K3GdF6 [P21/c]; PBE0; cell volume per atom 19 Å^3/atom
Cu4O3 [I41/amd]; LAK; calculated smallest valence-to-conduction band separation at the same k-point 0.86 eV; vs observed: Cu4O3 (paramelaconite, I41/amd): smallest direct gap = 1.37 eV (film, 300 K, UV-Vis-NIR transmission and reflectance)
C14 GdRu2; hybrid DFT (HSE06); cell volume per atom 18 Å^3/atom
NaAlGe [P4/nmm]; vdW-DF-cx; formation energy from the elements -0.2 eV/atom
EuOs4Sb12 [Im-3, No. 204]; hybrid DFT (HSE06); cell parameter a 9.315 Å; vs observed: a = 9.325 Å (single crystal, 296 K, single-crystal X-ray diffraction)
naquite (iron monosilicide); vdW-DF3-opt2; cell parameter a 4.431 Å; vs observed: a = 4.517 Å (B20)
bowieite (rhodium(III) sulfide); rev-vdW-DF2; formation energy from the elements -0.6 eV/atom; vs observed: formation enthalpy = -262.8 kJ/mol (298 K)
chalcocyanite (copper sulfate); HSEsol; ε∞ 3.03
rock-salt europium telluride [Fm-3m, No. 225]; optB86b-vdW (remark: the same as without the splitting, since it is a metal in optB86b-vdW); highest zone-center phonon frequency with LO-TO splitting 120 cm-1; vs observed: EuTe (phase not stated): zone-centre LO phonon = 145 cm⁻¹ (1.8 K, resonant Raman scattering)
6H-B Ba3NiO9Sb2; r2SCAN+U; formation energy from the elements -2.3 eV/atom
AlCNb2 MAX phase; BLYP; G_iso 102 GPa; effective isotropic Young modulus Y 251 GPa; orientation-averaged Poisson's ratio 0.232; single-crystal elastic constant C11 279 GPa; single-crystal elastic constant C12 79.5 GPa; single-crystal elastic constant C13 108 GPa; vs observed: shear modulus = 117 GPa, Young's modulus = 286 GPa, Poisson's ratio = 0.21
brucite (magnesium hydroxide); vdW-DF3-opt2 (remark: without LO-TO splitting); highest Γ-point phonon frequency 3658 cm-1; vs observed: highest zone-centre phonon = 3650 cm⁻¹ (layered 1T brucite type, Raman spectroscopy)
kagome iron germanide; revPBE+D3; cell volume per atom 14 Å^3/atom; vs observed: FeGe (P213): volume = 12.89 Å³/atom (diffraction)
Mn2O3 [Pbca]; r2SCAN0; formation energy from the elements -2.1 eV/atom; vs observed: formation enthalpy = -958 kJ/mol (orthorhombic)
rock-salt EuSe [Fm-3m]; optB88-vdW; G_iso 33.5 GPa; effective isotropic Young modulus Y 81.4 GPa; orientation-averaged Poisson's ratio 0.216; single-crystal elastic constant C11 127 GPa; single-crystal elastic constant C12 8.2 GPa; single-crystal elastic constant C13 8.2 GPa; vs observed: C11 = 116 GPa (cubic, 77 K), C12 = 12 GPa (cubic, 77 K)
NaCl-type gadolinium nitride; HSEsol; cell volume per atom 15 Å^3/atom; vs observed: volume = 15.62 Å³/atom (diffraction)
lithium borohydride [Pnma, No. 62]; hybrid DFT (HSE06); cell volume per atom 9 Å^3/atom
β-gallium(II) sulfide; hybrid DFT (HSE06); calculated smallest valence-to-conduction band separation at the same k-point 3.05 eV; vs observed: smallest direct gap = 2.92 eV (modulated reflectance at room temperature)
Mo3Ni2O8 [P63mc, No. 186]; BEEF-vdW; cell parameter a 5.801 Å; unit-cell edge length c 10.036 Å; vs observed: a = 5.747, c = 9.863 Å (15 K, neutron powder diffraction)
In4P6S18 [P21/c, No. 14]; DFT (PBEsol); cell volume per atom 23 Å^3/atom; vs observed: volume = 22.39 Å³/atom (diffraction)
Zr2SnC MAX phase [P63/mmc]; revPBE; cell volume per atom 18 Å^3/atom
zircon-type thulium phosphate; DFT (r2SCAN); highest zone-center phonon frequency with LO-TO splitting 1192 cm-1
tetragonal silver gallium sulfide; DFT (r2SCAN); formation energy from the elements -0.6 eV/atom; vs observed: formation enthalpy = -302.8 kJ/mol (298 K, EMF)
monoclinic bismuth manganite [C2/c, No. 15]; rev-vdW-DF2; formation energy from the elements -1.6 eV/atom